We ran r²SCAN on Mo5Os4Ir15 (space group C2/m) and found that its calculated band gap is 0.0 eV.
When Zn₁₅SnS₁₆ (space group No. 217) is calculated with r2SCANh, the calculated band gap is 2.0 eV.
When InGa₂S₄ (space group No. 44) is calculated with HSE06, the calculated band gap is 2.7 eV.
We ran HSE06 with spin-orbit coupling on Ag₂Ga₂TeSe₃ (space group No. 5) and found that its calculated band gap is 1.3 eV.
We ran r2SCAN+rVV10 on Mg₅Cd₃Hf₄O₁₆ (space group No. 5) and found that its calculated band gap is 3.7 eV.
When NbSeS₂ (space group No. 2) is calculated with HSE06, the calculated band gap is 0.6 eV.
When V₃Pd₂₅In₄ (space group No. 225) is calculated with r²SCAN, the calculated band gap is 0.0 eV.
When strontium disilicide (space group No. 191) is calculated with r²SCAN, the calculated band gap is 0.0 eV. Experimentally, SrSi2 (P4132) has a band gap of 0.04 eV (infrared optical conductivity).